| formula | symmetry | case | theory | remark | result | lab value |
|---|---|---|---|---|---|---|
| cubic cesium sodium yttrium chloride (Cs2NaYCl6) | No. 225 | - | PBEsol | - | cell volume per atom 30 Å³/atom | volume = 30.97 Å³/atom (diffraction) |
| cubic Ba1 F6 Fr2 Sr1 | No. 225 | - | HSE06 | - | lowest zone-centre optic mode frequency (negative when imaginary) -62.63 cm^-1 | - |
| tetragonal Hf3 Nb5 Ru4 | No. 139 | -2% [001] uniaxial strain | HSE06 | - | calculated electronic band gap 0.0 eV | - |
| GeSiC | P3m1 | -2% uniaxial strain along [0001] | r2SCAN | - | density of states within about 0.2 eV of the Fermi energy 0.167 states/eV per atom; σ_uniaxial (tensile > 0) -5.215 GPa | - |
| trigonal Hg1 Mg1 Te4 Zn2 | No. 156 | biaxial ε_∥ = -1%, (0001) plane | PBE0 | - | calculated electronic band gap 2.0 eV | - |
| orthorhombic Nb1 Si1 Ta1 | No. 69 | - | r2SCAN | - | a 5.072 Å; cell length b 8.738 Å; unit-cell parameter c 8.748 Å; calculated density 10.35 g/cm³; average nearest-neighbor distance 2.604 Å | - |
| Ga5PAs4 | I-4m2 | -0.8% biaxial strain in the (001) plane | TM | doubtful: the cell may not be fully relaxed | calculated direct band gap 1.126 eV | unstrained GaP0.2As0.8 (alloy, F-43m): band gap = 1.65 eV (300 K, direct, electroreflectance) |
| tetragonal La2 O4 Zn1 | No. 139 | - | BEEF-vdW | - | elastic tensor component C13 51.16 GPa; elastic tensor component C33 192.4 GPa; elastic tensor component C44 35.85 GPa; ν (Hill average) 0.309; polycrystalline P-wave velocity 5.419 km/s; shear sound speed (polycrystalline) 2.848 km/s | - |
| trigonal C4 Hf1 Mo2 Si1 | No. 156 | - | SevenNet-l3i5 (machine-learned potential) | doubtful: it relaxed to a cell whose proportions differ from the given one's by over 8% | elastic tensor component C44 42.14 GPa; ν (Hill average) 0.384; polycrystalline P-wave velocity 5.953 km/s; shear sound speed (polycrystalline) 2.587 km/s; Debye characteristic temperature from elastic data 369.3 K | - |
| tetragonal Cu1 Ni1 Sn4 | No. 123 | applied [110]–[001] shear of +3.6% | PBEsol | - | density of states within about 0.2 eV of the Fermi energy 0.373 states/eV per atom; stress in shear 0.846 GPa | - |
| NaMgSb | P4/nmm | - | r2SCAN | - | cell volume per atom 27 Å³/atom | volume = 27.57 Å³/atom (diffraction) |
| Ir4GeSi | P4/mmm | - | r2SCAN | - | calculated density 15.79 g/cm³; average nearest-neighbor distance 2.441 Å; a 4.006 Å; unit-cell parameter c 5.695 Å; average distance from the Ir site to its 9 nearest neighbors 2.658 Å | - |